Simulation summary

According to DFT-LDA, Cu substituting for Cd (site 3 of 3) in CdZnTe2 [P3m1] (1 in 9) (remark: doubtful: it includes the strain energy of another functional's geometry) has a substitution energy E$_{sub}$ of 0.82 eV.
At the Stillinger-Weber (force field) level, SeTeZn$_2$ [Pmn2$_1$] (remark: without LO-TO splitting) shows a top zone-centre optical mode of 320 cm⁻¹.
At the r²SCAN level, V$_\text{S}^{0}$ in Cu$_3$NbSSe$_3$ [R3m] (32 atoms/cell) shows a calculated maximum bandgap in the neighbourhood of the Fermi energy of 1.383 eV and a calculated energy of the lowest unoccupied state relative to the highest occupied state of 1.383 eV.
According to DFT-LDA, a sheet of YNbSe4 [P2/m] (2 layers) has a WF of 5.95 eV.
According to PET-OMat-S (machine-learned potential), the (100) surface of Al$_8$Co$_3$ [C2/m] (film 4.0 angstroms in thickness) has a surface energy of 1.42 J/m^2.
At the DFT-LDA level, Re$_4$TiZr [P6$_3$mc] (remark: doubtful: it includes the strain energy of another functional's geometry) shows a mixing enthalpy with respect to P63/mmc ZrRe$_2$ and P63/mmc TiRe$_2$ of 4.127 meV per atom.
In the lab, Sn (I41/amd) shows a mean surface energy of 0.673 J/m² (at melting point, in vacuum, zero creep). At the DFT-LDA level, the (100) surface of white tin (tin) (film 8.7 angstroms in thickness) shows a surface energy of 0.60 J/m^2.
According to PET-OMat-S (machine-learned potential), In4PSbAs2 [Pmm2] has a volume of 30.4 Å^3/atom.
According to rev-vdW-DF2, Bi substituting for Sn in HfSnS2Te2 [P3m1] (under -0.5% of biaxial strain in the (0001) plane, 1 in 4) has a D(E) averaged from about 0.4 eV below to about 0.4 eV above E$_F$ of 0.350 states/eV per atom.
According to GGA-PBEsol, AlInN$_5$Sc$_3$ [Cm] has an ε(0) of 42.4.
At the GGA-PBE level, the (001) surface of rock-salt HfC [Fm-3m] (4.6 Å film) shows a mean nearest-neighbour (NN) spacing of 2.220 Å, a slab thickness d between the centres of the outermost atoms of 2.249 Å and a smallest interatomic separation of 2.220 Å.
At the rVV10 level, the (001) surface of AuGa [Pnma] (film 9.5 angstroms in thickness) (remark: doubtful: it includes the strain energy of another functional's geometry) shows a surface energy of 0.90 J/m^2.
At the GGA-PBE level, CsRb3WSeO6 [P3] (remark: doubtful: it includes the strain energy of another functional's geometry) shows an enthalpy of formation of -1.60 eV atom⁻¹.
At the PBE+D3(BJ) level, Al$_2$SSe [P$\bar{3}$m1] shows a volume of 23.0 Å^3/atom.
At the GGA-PBE level, the (001) surface of Ag$_2$Pd [Immm] (film 13.0 angstroms in thickness) shows a surface energy of 0.99 J/m^2.
At the r²SCAN level, Ga substituting for Cd in Mg2Cd2SeTe3 [C2] (1 in 8) shows an a-axis lattice constant of 14.27 Å, a length of lattice vector b of 6.389 Å, a c lattice constant of 6.390 Å, a mean dopant-site bond length (CN = 4) of 2.770 Å and a change in average atomic volume of -0.081 %.
At the PBEsol+D3 level, the (11-20) surface of MgZnSe2 [R3m] (4.1 Å film) shows an ionization energy of 6.07 eV.
According to GGA-PBEsol, Bi$_2$NaSn [P4/mmm] has a D(E) averaged from about 0.4 eV below to about 0.4 eV above E$_F$ of 0.482 states/eV per atom.
Experiment gives AlN (wurtzite, P63mc) an electron affinity of 1.9 eV (298 K). At the DFT-LDA level, the (10-10) surface of wurtzite AlN [P63mc] (10.8 Å film) shows an electron affinity of 3.14 eV.
As measured, undoped RbBr (rocksalt, Fm-3m) has a band gap of 7.4 eV. At the GGA-PBEsol level, S substituting for Br in rock-salt RbBr [Fm-3m] (6.25% S) shows a calculated maximum bandgap in the neighbourhood of the Fermi energy of 3.400 eV and a calculated energy of the lowest unoccupied state relative to the highest occupied state of 0.000 eV.
At the GGA-PBEsol level, the (101) surface of rutile germanium dioxide [P4$_2$/mnm] (film 4.8 angstroms in thickness) shows an electron affinity of 5.47 eV.
According to PBE0@PBE, the (110) surface of beta-yttrium disilicate (film 16.1 angstroms in thickness) has a calculated band-gap energy of 6.74 eV.
According to DFT-LDA, V$_\text{Si}^{0}$ (site 5 of 9) in C$_4$GeSi$_9$ [Cm] (42 atoms/cell) has a D(E) averaged from about 0.4 eV below to about 0.4 eV above E$_F$ of 0.158 states/eV per atom.
In experiments on NaCrS2 (O3-type layered, rhombohedral, R-3m), the ordered moment is 3 μB (for Cr, quoted experimental value). At the PBE+U level, sodium chromium disulfide [P$\bar{3}$m1] shows a largest on-site spin moment of 3.115 Bohr magnetons.
At the GGA-PBEsol level, S$_\text{i}^{0}$ in Pb$_2$SSe [R$\bar{3}$m] (28 atoms/cell) shows a maximum host-atom displacement of 1.006 Å.
At the r²SCAN level, Br$_4$InRb [P2$_1$/c] shows a Rb–neighbour distance averaged over the 6 closest atoms of 3.529 Å.
According to r²SCAN, Bi2FeAlO6 (bismuth iron aluminum oxide) [R3] (remark: not the ground state) has an a-axis lattice constant of 5.483 Å and a c lattice constant of 13.63 Å.
At the GGA-PBE level, Al$_2$CoMn [P4/mmm] shows a D(E) averaged from about 0.2 eV below to about 0.2 eV above E$_F$ of 0.426 states/eV per atom, a Fermi-surface average of v$_F$ of 4.012 10⁵ m/s, a spin polarization ratio near the Fermi energy of -0.46 % and a largest on-site spin moment of 2.388 Bohr magnetons.
According to AM05, InPbI3 [Cmcm] has an enthalpy of formation of -0.61 eV atom⁻¹.
At the GGA-PBE level, Co$_\text{Fe}$ in B27 iron monoboride (12.5% Co substitution) shows an a-axis lattice constant of 5.373 Å, a length of lattice vector b of 2.965 Å, a c lattice constant of 3.980 Å, a mean dopant-site bond length (CN = 7) of 2.123 Å and a change in average atomic volume of -0.274 %.
As measured, CdS (phase not stated) has an ionisation energy of 6.7 eV (single crystal, (110) face, 1x1 surface). At the rSCAN level, the (110) surface of zinc-blende CdS [F-43m] (10.5 Å film) shows an ionization energy of 6.31 eV.
According to GGA-PBE, Pt$_\text{Ni}$ in CoNiSi$_4$ [P4/mmm] (1 of 4 replaced) has an a-axis lattice constant of 3.833 Å, a c lattice constant of 5.473 Å, a mean dopant-site bond length (CN = 8) of 2.463 Å and a change in average atomic volume of 3.193 %.